Computed values

PBEsol predicts that In2AlAsSb2 [Imm2] has a volume of 30.4 Å³/atom.
MS2 gives rutile SnO2 [P4_2/mnm, #136] a calculated smallest direct gap of 1.034 eV. Experimentally, it has a band gap of 3.47 eV (298 K).
PBEsol gives γ-Ta5Si3 a density of 13.03 g/cm³, a mean distance to the nearest neighbour of 2.591 Å, a lattice constant a of 7.468 Å, a lattice constant c of 5.220 Å and a mean distance from the Ta site to its first shell of neighbours of 2.916 Å. Measurements on it find a density of 13.06 g/cm³ (hexagonal, theoretical density) and a = 7.459, c = 5.215 Å (hexagonal, stabilized by carbon, nitrogen and boron).
PET-MAD-S 1.6 (machine-learned potential) predicts that Pb7S2Se5 [Immm, #71] has an energy of formation of -0.69 eV/atom.
PBE predicts that LiNi2Sn [Fm-3m] has a density of states within about 0.2 eV of the Fermi level of 0.630 states/eV per atom and a mean Fermi velocity of 5.265 10⁵ m/s.
PBE gives GaAu3Ag3Sb [R3m, #160] (fixed Ag3Cu3GaSb cell) a density of states within about 0.2 eV of the Fermi level of 0.242 states/eV per atom.
PBEsol gives PtTaSi [F-43m, #216] a density of states within about 0.2 eV of the Fermi level of 1.161 states/eV per atom and a mean Fermi velocity of 2.677 10⁵ m/s.
PBEsol predicts that Hf4AuCu [C2/m] (-3% biaxial strain in the (001) plane, other dimensions held) has a density of states within about 0.2 eV of the Fermi level of 0.477 states/eV per atom, an energy relative to the unstrained cell of 35.83 meV/atom and a mean in-plane stress, positive in tension of -10.77 GPa.
PBE gives NiCoO2 [C2/m, #12] (remark: doubtful: it includes the strain energy of another functional's geometry) an energy of formation of -0.67 eV/atom.
MACE-MPA-0 (machine-learned potential) gives Al2Mn3La3C2 [P-4m2, #115] (remark: doubtful: it relaxed to a cell whose proportions differ from the given one's by over 8%) a volume of 19.4 Å³/atom.
Stillinger-Weber (force field) gives a two-dimensional structure of MoSeTe (uniaxially strained in-plane by +1.5%, normal to a shortest lattice vector, remaining dimensions unchanged) a lowest optical phonon at the zone centre (negative if imaginary) of 136.4 cm⁻¹.
PBEsol gives Ni3Ru7 [Amm2, #38] (remark: doubtful: it includes the strain energy of another functional's geometry) an energy of formation of 0.08 eV/atom.
PBE predicts that In2PN [P-4m2, #115] has a volume of 20.8 Å³/atom.
PBE predicts that TaSbO5 [Pm] (-0.8% biaxial strain in the (100) plane) has a hole mass (harmonic mean over directions) of 1.941 m_e.
PBE predicts that zinc-blende GaP [F-43m] (-1.2% biaxial strain in the (001) plane) has a static permittivity of 12.7. Experimentally, unstrained GaP (zincblende, F-43m) has a static permittivity of 11.1 (298 K).
MACE-MPA-0 (machine-learned potential) gives RuHfPb2O6 [C2/m, #12] a bulk modulus of 159 GPa.
HSE03 predicts that wurtzite GaN [P6_3mc, #186] has a calculated band gap of 3.01 eV. As measured, it has a band gap of 3.39 eV (2H, direct).
PBEsol gives LuYMgO4 [I4mm, #107] (remark: without LO-TO splitting) a top optical phonon of 888 cm-1.
r²SCAN+D3(BJ) predicts that trigonal Se (+1% uniaxial strain parallel to [11-20]) has an energy relative to the unstrained cell of 0.052 meV/atom and a uniaxial stress, positive in tension of 0.103 GPa.
PBEsol predicts that TiScN2 [P4/mmm, #123] (at 10 GPa) has a lowest optical phonon at the zone centre (negative if imaginary) of 294.6 cm⁻¹.
PBE gives TiNiSi [F-43m] an elastic constant C44 of 102.7 GPa, a Poisson's ratio (Hill average) of 0.253, a longitudinal speed of sound in a polycrystal of 7.367 km/s, a transverse speed of sound in a polycrystal of 4.239 km/s and an elastic Debye temperature of 575.6 K.
PBEsol predicts that ordered In0.5Ga0.5N [P3m1, #156] has a calculated band gap of 0.31 eV. Experimentally, In0.5Ga0.5N (alloy, wurtzite, P63mc) has a band gap of 1.75 eV (film, 295 K, optical absorption).
r2SCAN gives GaIn4B3N8 [P3m1, #156] a hole mass (harmonic mean over directions) of 0.333 m_e.
PBE gives FeGa3 [P42/mnm] a calculated smallest direct gap of 0.665 eV.
HSE06@PBE predicts that a sheet of Sn2Ge2Se5S3 (-2.4% biaxial strain in its plane) (remark: doubtful) has an electron affinity of 5.33 eV.
SevenNet-0+D3(BJ) (machine-learned potential) gives SnZnO2 [P4mm, #99] (remark: doubtful: it relaxed to a cell whose proportions differ from the given one's by over 8%; without LO-TO splitting) a top optical phonon of 472 cm-1.
PBE gives V2NbHfO8 [C2/m, #12] ((100) in-plane biaxial strain of +2.4%) a calculated band gap of 0.00 eV.
r2SCAN predicts that NiCeSi2 [Cmcm, #63] ((001) in-plane biaxial strain of -1%) has a density of states within about 0.2 eV of the Fermi level of 0.880 states/eV per atom.
CHGNet 0.3.0 (machine-learned potential) predicts that InCdTeSe [P4/mmm, #123] (+1.5% uniaxial strain parallel to [110]) has an energy relative to the unstrained cell of -0.596 meV/atom and a uniaxial stress, positive in tension of -0.408 GPa.
PBE predicts that ZnHg2Te3 [C2, #5] ((001) in-plane biaxial strain of -1%) has a volume of 31.4 Å³/atom.
PBEsol predicts that ordered Hf0.5Zr0.5N [P4mm, #99] has a volume of 11.6 Å³/atom.
Stillinger-Weber (force field) predicts that Zn2Cd4SSe5 [P3m1, #156] ((0001) in-plane biaxial strain of -0.5%) has an energy relative to the unstrained cell of 0.512 meV/atom and a mean in-plane stress, positive in tension of -0.651 GPa.